{"formula": "YAl3Hf2N4", "sg": "Cm, no. 8", "xc": "rVV10", "volume per atom [Å^3/atom]": 13}
{"formula": "Cd2SSe", "sg": "P-4m2, no. 115", "case": "+1.5% biaxial strain in the (110) plane", "xc": "DFT-LDA", "volume per atom [Å^3/atom]": 25}
{"formula": "ZrTiGe2O8", "sg": "Immm, no. 71", "case": "at 5 GPa", "xc": "optB88-vdW", "volume per atom [Å^3/atom]": 11}
{"formula": "HfSnS2Te2", "sg": "P3m1, no. 156", "xc": "r2SCAN+D3(BJ)", "volume per atom [Å^3/atom]": 27}
{"formula": "HfTiAu2", "sg": "P4mm, no. 99", "case": "at 5 GPa", "xc": "DFT (PBEsol)", "volume per atom [Å^3/atom]": 17}
{"formula": "ZrSn2S3Se3", "sg": "P3m1, no. 156", "case": "-1% biaxial strain in the (0001) plane", "xc": "PET-OMat-S+D3(BJ) (machine-learned potential)", "volume per atom [Å^3/atom]": 24}
{"formula": "Sc3As2S", "sg": "Immm", "case": "at 20 GPa", "xc": "MS-B86bl", "volume per atom [Å^3/atom]": 17}
{"formula": "orthorhombic PtSi", "sg": "Pnma", "case": "-2% uniaxial strain along [001]", "xc": "HSE06 hybrid DFT", "volume per atom [Å^3/atom]": 15, "experiment": "unstrained PtSi (Pnma): volume = 14.79 Å³/atom (diffraction)"}